HISS+SOC run on Ge6S3SeTe2 (Pm), neutral Se vacancy, 48-atom cell finished: theoretical largest E_g near the Fermi energy = 0.371 eV, theoretical ε(lowest unoccupied) − ε(highest occupied) = 0.371 eV
r2SCAN run on NiBa3O4 (R-3c), N atom occupying an O lattice site (next to 6 Ba), 1 in 16 finished: theoretical largest E_g near the Fermi energy = 0.805 eV
TM run on InMgLiO3 (Imm2), Cl atom occupying an O lattice site (site 3 of 3), 1 in 15 finished: theoretical largest E_g near the Fermi energy = 2.381 eV, theoretical ε(lowest unoccupied) − ε(highest occupied) = 0.000 eV
M05 run on 2H-CuScO2 (P63/mmc), Y atom occupying a Sc lattice site, 1 in 8 finished: theoretical largest E_g near the Fermi energy = 4.645 eV, theoretical ε(lowest unoccupied) − ε(highest occupied) = 4.645 eV; vs expt.: undoped CuScO2 (phase not stated): band gap 3.5 eV
r2SCAN run on AlGaCu2O4 (Pmma), neutral interstitial F, 32-atom cell finished: theoretical largest E_g near the Fermi energy = 0.788 eV, theoretical ε(lowest unoccupied) − ε(highest occupied) = 0.032 eV; vs expt.: undoped CuAl0.5Ga0.5O2 (alloy, R-3m): band gap 2.84 eV (optical absorption)
PBEsol run on BaCaPb (Pnma), Bi substituting for Pb, 1 in 8 finished: theoretical largest E_g near the Fermi energy = 0.201 eV, theoretical ε(lowest unoccupied) − ε(highest occupied) = 0.000 eV
optB86b-vdW run on Cd6S5Se (R3) finished: theoretical largest E_g near the Fermi energy = 0.951 eV, theoretical ε(lowest unoccupied) − ε(highest occupied) = 0.951 eV
PBEsol+D3(BJ) run on LiAgGa2Se4 (I-4) finished: theoretical largest E_g near the Fermi energy = 1.224 eV, theoretical ε(lowest unoccupied) − ε(highest occupied) = 1.224 eV; vs expt.: Li0.5Ag0.5GaSe2 (alloy, I-42d): band gap 2.2 eV
HISS+SOC run on calcium metagermanate perovskite (Pnma) finished: theoretical largest E_g near the Fermi energy = 5.087 eV, theoretical ε(lowest unoccupied) − ε(highest occupied) = 5.087 eV
DD-RSH-CAM run on HgCdS2 (I-42d) finished: theoretical largest E_g near the Fermi energy = 1.470 eV, theoretical ε(lowest unoccupied) − ε(highest occupied) = 1.470 eV
HSE06 run on Ga4InCuSe8 (P-42m), As atom occupying a Se lattice site (next to 1 Cu and 2 Ga), 1 in 16 finished: theoretical largest E_g near the Fermi energy = 0.603 eV, theoretical ε(lowest unoccupied) − ε(highest occupied) = 0.000 eV
TPSS run on Hf2SnGeO8 (Pmmm), neutral O vacancy (site 1 of 6), 24-atom cell finished: theoretical largest E_g near the Fermi energy = 2.123 eV, theoretical ε(lowest unoccupied) − ε(highest occupied) = 2.123 eV
HSE06 run on Zn3MgSeTe3 (Cm), neutral antisite Te on the Se sublattice, 32-atom cell finished: theoretical largest E_g near the Fermi energy = 2.121 eV, theoretical ε(lowest unoccupied) − ε(highest occupied) = 2.121 eV
DD-r2SCANH run on Y2CaO4 (Cmcm) finished: theoretical largest E_g near the Fermi energy = 5.971 eV, theoretical ε(lowest unoccupied) − ε(highest occupied) = 5.971 eV
r2SCAN run on Ca5SrS6 (C2/m) finished: theoretical largest E_g near the Fermi energy = 2.821 eV, theoretical ε(lowest unoccupied) − ε(highest occupied) = 2.821 eV
HSE06+D3(BJ) run on HfSeH2 (R-3m) finished: theoretical largest E_g near the Fermi energy = 1.283 eV, theoretical ε(lowest unoccupied) − ε(highest occupied) = 1.283 eV
DD-RSH-CAM run on SnZr2S6 (P-3m1) finished: theoretical largest E_g near the Fermi energy = 2.074 eV, theoretical ε(lowest unoccupied) − ε(highest occupied) = 2.074 eV
PBEsol run on kesterite copper zinc tin selenide (I-4), Cd atom occupying a Cu lattice site (site 1 of 2), 1 in 8 finished: theoretical largest E_g near the Fermi energy = 0.284 eV, theoretical ε(lowest unoccupied) − ε(highest occupied) = 0.000 eV; vs expt.: undoped Cu2ZnSnSe4 (tetragonal, I-4): band gap 1.0 eV
HSE06 run on Al3Ga2In2N7 (R3m), neutral Al vacancy defect (site 1 of 3), 42-atom cell finished: theoretical largest E_g near the Fermi energy = 0.335 eV, theoretical ε(lowest unoccupied) − ε(highest occupied) = 0.335 eV, M_tot per cell = 3 μ_B, highest spin magnetic moment among all atomic sites = 0.600 μ_B
HISS run on BiAgSrSe3 (P21/m) finished: theoretical largest E_g near the Fermi energy = 1.760 eV, theoretical ε(lowest unoccupied) − ε(highest occupied) = 1.760 eV
PBEsol run on KTaO3 (C2/c), Ba substituting for K, 1 in 8 finished: theoretical largest E_g near the Fermi energy = 3.068 eV, theoretical ε(lowest unoccupied) − ε(highest occupied) = 0.325 eV; vs expt.: undoped KTaO3 (perovskite): band gap 3.5 eV (indirect)
RS-DDH run on wurtzite zinc(II) selenide (P63mc), Sn atom occupying a Zn lattice site, 1 in 18 finished: theoretical largest E_g near the Fermi energy = 1.374 eV, theoretical ε(lowest unoccupied) − ε(highest occupied) = 1.374 eV; vs expt.: undoped ZnSe (wurtzite, P63mc): band gap 2.83 eV
DD-r2SCANH run on MgCd6ZnSe8 (P-42m) finished: theoretical largest E_g near the Fermi energy = 2.234 eV, theoretical ε(lowest unoccupied) − ε(highest occupied) = 2.234 eV
WC run on Al2Se2Te (I41md), S atom occupying a Te lattice site, 1 in 8 finished: theoretical largest E_g near the Fermi energy = 2.406 eV, theoretical ε(lowest unoccupied) − ε(highest occupied) = 2.406 eV